DFT results

## Mg6SnP (Amm2)
DFT (LDA) results
enthalpy of formation: -0.05 eV per atom

## ordered CdS0.25Se0.5Te0.25 (Pm)
Stillinger-Weber (force field) results
B0: 52 GPa

## sodium ytterbium selenide NaYbSe2 (R-3m)
DFT-PBE results
static dielectric constant ε0: 14.6

## silica (P6522), +1.5% uniaxial strain along [0001]
DFT-PBEsol results
minimum optical phonon frequency ω_min at the Γ point (imaginary modes negative): -39.95 cm^-1
mean clamped-ion dielectric constant: 2.006
zero-frequency electronic refractive index (directional average): 1.416
Δn (ne − no): 0.011
experimental value: unstrained SiO2 (amorphous): electronic permittivity = 2.25; unstrained SiO2 (amorphous, fused silica): refractive index = 1.459 (fiber); unstrained SiO2 (quartz, P3121): size of the birefringence = 0.0093 (single crystal, at 486 nm)

## WAsF (P-6m2)
rev-vdW-DF2 results
enthalpy of formation: -0.39 eV per atom

## α-lanthanum metaborate, -1.2% biaxial strain in the (001) plane
PET-OMAD-S (machine-learned potential) results
V/N: 10.7 Å3/atom
experimental value: unstrained LaB3O6 (C2/c): volume = 10.60 Å³/atom (diffraction)

## ordered W0.5Mo0.5SSe (P-6m2), +3% biaxial strain in the (0001) plane
PET-OMAD-S+D3(BJ) (machine-learned potential) results
V/N: 18.3 Å3/atom

## tungsten silicide W2Si (I4/mcm), on the lattice of Ta2Si
revPBE results
density of states within about 0.2 eV of the Fermi energy: 0.645 states/eV per atom

## NaMgAs (P4/nmm), -0.75% uniaxial strain along [001]
WC results
calculated direct band gap: 0.936 eV

## Nb3AsP2 (Cm), Cm order with 42% unlike pairs
TPSS results
remark: doubtful: it includes the strain energy of another functional's geometry
relative energy vs. the Cm ordering with 25% heteroatomic pairs: 3.861 meV per atom

## ordered InGa0.5Al0.5O3 (Cm), -2% biaxial strain in the (001) plane
DFT-PBEsol results
V/N: 11.4 Å3/atom

## HfV4C2N3 (R3m), at 8 GPa
DFT-PBEsol results
V/N: 9.0 Å3/atom

## ordered Cd0.5Hg0.5Se (P3m1), +1% biaxial strain in the (0001) plane
DFT-HSE06 results
calculated direct band gap: 0.567 eV

## BiSbTe3 (Cm)
DFT (LDA) results
V/N: 31.8 Å3/atom

## PbCaFeNbO6 (F-43m)
DFT-r2SCAN results
net magnetization: 0.50 μ_B/atom

## gallium vanadium germanide GaVGe2 (R3m)
revPBE results
density of states within about 0.2 eV of the Fermi energy: 0.703 states/eV per atom
average Fermi velocity: 4.305 10⁵ m/s

## Hf3TiB4 (Cmmm)
DFT-PBEsol results
V/N: 13.2 Å3/atom

## NiSi2 (Fm-3m)
GFN1-xTB (tight binding) results
c11: 97.31 GPa
c12: 97.22 GPa
c44: 18.68 GPa

## potassium rubidium lead oxide KRbPb2O3 (R-3m)
DFT-PBE results
calculated direct band gap: 1.460 eV

## ordered Hf0.25Ti0.75O2 (Cmmm), +1.5% uniaxial strain along [010], other dimensions held
HSEsol results
calculated direct band gap: 3.554 eV

## PtSn4 (Ccce), -0.75% biaxial strain in the (001) plane
MACE-MPA-0 (machine-learned potential) results
strain energy Es: 0.874 meV per atom
mean biaxial stress (tension positive): -0.786 GPa

## ScInN2 (R-3m), +1.6% biaxial strain in the (0001) plane
DFT-PBEsol results
strain energy Es: 8.062 meV per atom
mean biaxial stress (tension positive): 6.647 GPa

## Cu-Ag-Sn compound Cu3Ag3Sn2 (Pmm2), +2% biaxial strain in the (001) plane
DFT (LDA) results
density of states within about 0.2 eV of the Fermi energy: 0.258 states/eV per atom

## Ga2AlBP4 (Pm), -1.5% biaxial strain in the (001) plane
GFN1-xTB (tight binding) results
V/N: 19.1 Å3/atom